Simulation summary

Calculations on H1 Li1 Nb1 O6 Ta1 [R3] with HSE06@PBE yield a calculated E<sub>g</sub> of 4.8 eV. With WC, we obtain for Al1 Cd1 S4 Sb1 [I-4] (at 4.5 GPa) a calculated E<sub>g</sub> of 0.0 eV. Calculations on Hf2 O6 Pb1 Sn1 [Amm2] with HSE06@PBE yield a calculated E<sub>g</sub> of 3.3 eV. With r2SCAN, we obtain for zinc-blende GaSb (on the lattice of AlSb) a calculated E<sub>g</sub> of 0.2 eV. As measured, unstrained GaSb (sphalerite, F-43m) has a band gap of 0.72 eV. With HSE06, we obtain for 1T-HfS2 [P-3m1] a calculated E<sub>g</sub> of 1.6 eV. In the lab, HfS2 (P-3m1) shows a band gap of 1.99 eV (1T, CdI2-type, 300 K, optical absorption). Calculations on Cd2 S2 Se1 Zn1 [I-4m2] (-0.5% biaxial strain in the (001) plane) with PBEsol yield a calculated E<sub>g</sub> of 0.9 eV. With HSE06, we obtain for O2 Si1 [C2/c] (-1.5% uniaxial strain along [010]) a calculated E<sub>g</sub> of 7.5 eV. In the lab, unstrained O2 Si1 (phase not stated) shows a band gap of 9.0 eV (indirect). With PBE, we obtain for Ge3N4 [P31c] a calculated E<sub>g</sub> of 2.2 eV. With r2SCAN, we obtain for Ga4 P3 Sb1 [Amm2] a calculated E<sub>g</sub> of 0.4 eV. With rev-vdW-DF2, we obtain for Mo1 Te4 W1 [P-3m1] (-1% biaxial strain in the (0001) plane) a calculated E<sub>g</sub> of 0.7 eV. Calculations on Pt1 Si1 [Pmmn] (on the lattice of NiSi) with MS2 yield a calculated E<sub>g</sub> of 0.0 eV. Measurements on unstrained Pt1 Si1 (phase not stated) find a band gap of 0 eV (metallic, no gap). Calculations on YIn2N3 [Immm] with HSE06@PBE yield a calculated E<sub>g</sub> of 1.1 eV. Calculations on Hf1 O8 Zr3 [Pmm2] (+3% uniaxial strain along [001]) with HSE06@PBE yield a calculated E<sub>g</sub> of 6.3 eV. With PBE+D3(BJ), we obtain for Au2 S4 W1 [P-42m] (-3% uniaxial strain along [110]) a calculated E<sub>g</sub> of 0.6 eV. With GW (G₀W₀@PBE), we obtain for tetragonal ZrO<sub>2</sub> a calculated E<sub>g</sub> of 5.5 eV. As measured, ZrO2 (P42/nmc) has a band gap of 5.8 eV (tetragonal). With B3LYP, we obtain for Na2 Ni1 O2 [Immm] a calculated E<sub>g</sub> of 3.6 eV.